DFT results

crystal; space group; case; functional; remark; result; experimental value
PtCo3Ag3Cu; P-4m2; -; PET-OMat-S (machine-learned potential); -; lowest optical phonon at the zone centre (negative if imaginary) 76.18 cm⁻¹; -
MnPd2Ga; Fm-3m; -; HSE06; doubtful: it includes the strain energy of another functional's geometry; energy of formation -0.77 eV/atom; formation enthalpy -218 kJ/mol (L21)
CsScTe2; Ama2; -; PBEsol; -; bulk modulus 7 GPa; -
YSe2; P4/nmm; -; HSE06; -; density of states within about 0.2 eV of the Fermi level 0.117 states/eV per atom; -
Ag3Ga; Pm-3m; -; optPBE-vdW; -; "density of states within about 0.2 eV of the Fermi level 0.340 states/eV per atom; mean Fermi velocity 10.57 10⁵ m/s; shear modulus (Hill average) 17.74 GPa; Young's modulus (Hill average) 49.44 GPa; elastic constant C11 88.11 GPa; elastic constant C12 72.29 GPa"; -
MgCoIr2B; P4/mmm; -; PET-OMat-S (machine-learned potential); -; "shear modulus (Hill average) 100.1 GPa; Young's modulus (Hill average) 252.8 GPa; elastic constant C11 451.1 GPa; elastic constant C12 90.59 GPa; elastic constant C13 65.04 GPa; elastic constant C33 293.8 GPa"; -
In2Al2PSb3; P-4m2; -; PET-OMat-S (machine-learned potential); -; bulk modulus 48 GPa; -
Ti3Mo2Cu; P4/mmm; -; r2SCAN; -; bulk modulus 158 GPa; -
FePt2Ni; P4/mmm; +0.75% (001) biaxial strain; PET-OMat-S (machine-learned potential); -; "energy relative to the unstrained cell 1.089 meV/atom; mean in-plane stress, positive in tension 1.711 GPa"; -
C12H8AgN5O3; C2; P = 2 GPa; rVV10; -; volume 9.8 Å³/atom; C12H8AgN5O3 (C2) at ambient pressure: volume 11.46 Å³/atom (293 K, diffraction)
CoPt2Ni5; Cmmm; fixed CoFe2Ni5 cell; r2SCAN; -; net moment 0.77 μB/atom; -
WIr; Cmmm; shear strain of +4.5% between the [001] and [100] directions; PBEsol; -; "density of states within about 0.2 eV of the Fermi level 0.725 states/eV per atom; mean Fermi velocity 4.320 10⁵ m/s; energy relative to the unstrained cell 16.78 meV/atom; shear stress 7.971 GPa"; -
CsY2F7; Cmmm; -; PBEsol; -; mean electron mass 0.55 m_e; -
V5Ir; Cmmm; -; TM; -; density of states within about 0.2 eV of the Fermi level 0.778 states/eV per atom; -
Ca2Al2S5; P-3m1; -; MN12-SX; -; "calculated smallest direct gap 3.021 eV; hole mass (harmonic mean over directions) 0.805 m_e"; -
Nb2BiO6; C2/m; -; optB88-vdW; -; density of states within about 0.2 eV of the Fermi level 0.447 states/eV per atom; -
ordered Al0.5Ga0.5B2; C2/m; -; PBEsol; -; energy of formation 0.14 eV/atom; -
Li2PbMnCl6; P-1; parallel spins; HSE06; -; calculated band gap 4.33 eV; -
USi3; Pm-3m; +1% (001) biaxial strain; HSE06; -; volume 16.0 Å³/atom; unstrained USi3 (Pm-3m): volume 16.44 Å³/atom (diffraction)
NbW3C4; Fmm2; -; PET-OMat-S (machine-learned potential); -; energy of formation -0.20 eV/atom; -
Na2FeC5N6H4O3; Pnnm; -1% (001) biaxial strain; DSH; -; calculated band gap 6.10 eV; unstrained Na2FeC5N6H4O3 (Pnnm): optical gap 2.5 eV (single crystal, along c, 100 K, polarized absorption)
Ag8Ni; I4/mmm; -1.5% (001) biaxial strain; HSE12; -; calculated band gap 0.00 eV; -
InBi4Se7; P-3m1; -; rVV10; without LO-TO splitting; top optical phonon 166 cm-1; -
Ni2GaSnAl; Cm; -; LDA; doubtful: it includes the strain energy of another functional's geometry; energy relative to the P2/m order -13.73 meV/atom; -